Calculated properties

MgZn2In2Se6 (P1), +2% biaxial strain in the (100) plane; MACE-MPA-0 (machine-learned potential); V/N 28.1 Å³ per atom
Sc3Pd2Mg (P4/mmm), in the Sc3Pd2Zn lattice; DFT (PBEsol); phonon-limited basal-plane resistivity at 300 K 21.36 μΩ·cm; c-axis ρe-ph at 300 K 61.83 μΩ·cm; total EPC strength λ 0.458; 300 K electron mean free path 4.664 nm
PtAu3 (P-6m2); rSCAN; DOS within ~0.2 eV of EF 0.365 states/eV per atom; Fermi velocity averaged over the Fermi surface 9.507 10⁵ m/s
CaRhNiGe2 (I-4m2), in the CaRhNiSi2 lattice; HSE06 hybrid DFT; calculated band gap 0.00 eV
CsRb2WO3F3 (R3); r2SCAN meta-GGA; B0 36 GPa
cubic TiS2 (Fd-3m); r2SCAN meta-GGA; V/N 19.7 Å³ per atom; vs expt.: TiS2 (C2/m): volume 39.12 Å³/atom (diffraction)
PdInSn (F-43m); r2SCAN meta-GGA; density 8.510 g/cm3; average distance from each atom to its closest neighbor 2.782 angstrom; lattice parameter along the a axis 6.426 angstrom; average of the 4 shortest interatomic distances from the In site 2.782 angstrom
Pb2SnSeTe2 (C2); AM05; V/N 31.2 Å³ per atom
powellite (CaMoO4); r2SCAN meta-GGA; minimum optical phonon frequency ω_min at the Γ point (imaginary modes negative) 113.3 1/cm
Ir2RhP3I5Cl (Cm); r²SCAN+D3(BJ); average distance d_avg from Rh to the 6 nearest atoms 2.546 angstrom; average distance d_avg from Ir to the 6 nearest atoms 2.528 angstrom
Ta2FeCoCu4 (Cmmm); PET-OMat-S (machine-learned potential); V/N 12.9 Å³ per atom
C15b Laves phase MgCu4Sn, +1% (001) biaxial strain; r2SCAN meta-GGA; V/N 14.4 Å³ per atom
TiMnAl2 (P4/mmm); DFT (PBEsol); magnetization M 0.60 μ_B/atom
Cs2Na2OAt2 (I4/mmm); DFT (PBEsol); c33 19.02 GPa; c44 1.11 GPa; Voigt-Reuss-Hill Poisson ratio ν_VRH 0.331
KYS2 (P-3m1); HSE06 hybrid DFT; E_onset (α = 10 μm⁻¹) 4.251 eV; reflectance R at λ = 589 nm 13.84 %; n at 589 nm 2.185; k at 589 nm 0.000; n at 193 nm 2.462; k at 193 nm 0.790
ordered K0.25Rb0.75BrF (Amm2); DFT-LDA; me* 0.94 m_0
Ag2SbAlTe4 (I-4); r²SCAN+D3(BJ)-ATM (remark: doubtful: it includes the strain energy of another functional's geometry); formation enthalpy -0.15 eV/atom
ordered Zr0.5Ti0.5Si (Pmn2_1); r²SCAN+rVV10; formation enthalpy -0.89 eV/atom
NaRb2TlF6 (R-3), -1.5% biaxial strain in the (0001) plane; r2SCAN meta-GGA; ΔE vs. the undeformed cell 1.550 meV/atom; mean in-plane normal stress in the tension-positive convention -1.001 GPa
Ca4Pd4ZnCd (C2/m); MS0; DOS within ~0.2 eV of EF 0.399 states/eV per atom
Ti3Mo2Si2C7 (R3m); SevenNet-0 (machine-learned potential); B0 189 GPa
ordered Sc0.25Ga0.5Al0.25N (I-4); DFT-LDA; V/N 11.6 Å³ per atom
ordered Mg0.2Cd0.8O (I-4), uniaxially strained by -2.25% along [001], zero transverse strain; MACE-MPA-0 (machine-learned potential); minimum optical phonon frequency ω_min at the Γ point (imaginary modes negative) 78.12 1/cm
Ti2VMoC4 (P2/m); r2SCAN meta-GGA; total EPC strength λ 0.688; 300 K electron mean free path 3.283 nm
Al4ZrSiO10 (Amm2); rigid-ion Morse (force field); B0 210 GPa
LaSc2NS2 (P-3m1); HISS (remark: without LO-TO splitting); highest phonon wavenumber at q = 0 (without LO–TO splitting) 446 1/cm
TeSe2 (C2), under uniaxial strain of -1% in the [010] direction; rVV10 (remark: doubtful: it relaxed to a cell whose proportions differ from the given one's by over 8%); minimum optical phonon frequency ω_min at the Γ point (imaginary modes negative) 97.07 1/cm
ZrTiSi (P-62m); HSE06 hybrid DFT; DOS within ~0.2 eV of EF 0.406 states/eV per atom
perovskite KZnF3, at 20 gigapascals; TPSS; V/N 11.5 Å³ per atom; vs expt.: KZnF3 (Pm-3m) at ambient pressure: volume 13.29 Å³/atom (diffraction)
MgPb2SnTe4 (P2/m); r2SCAN meta-GGA; hole conductivity effective mass (directional harmonic mean) 0.066 m_0
In2ScAlO6 (R-3); r2SCAN meta-GGA; minimum optical phonon frequency ω_min at the Γ point (imaginary modes negative) 107.6 1/cm; average lattice thermal conductivity at 300 K 4.934 W m-1 K-1; κ_lat ⊥ c at 300 K 5.066 W m-1 K-1; lattice thermal conductivity κL along c at 300 K 4.668 W m-1 K-1; direction-averaged lattice contribution to the thermal conductivity at 300 K with every element isotopically pure 4.936 W m-1 K-1
Ti3RhNi2 (P4/mmm); AM05 (remark: doubtful: it includes the strain energy of another functional's geometry); formation enthalpy -0.48 eV/atom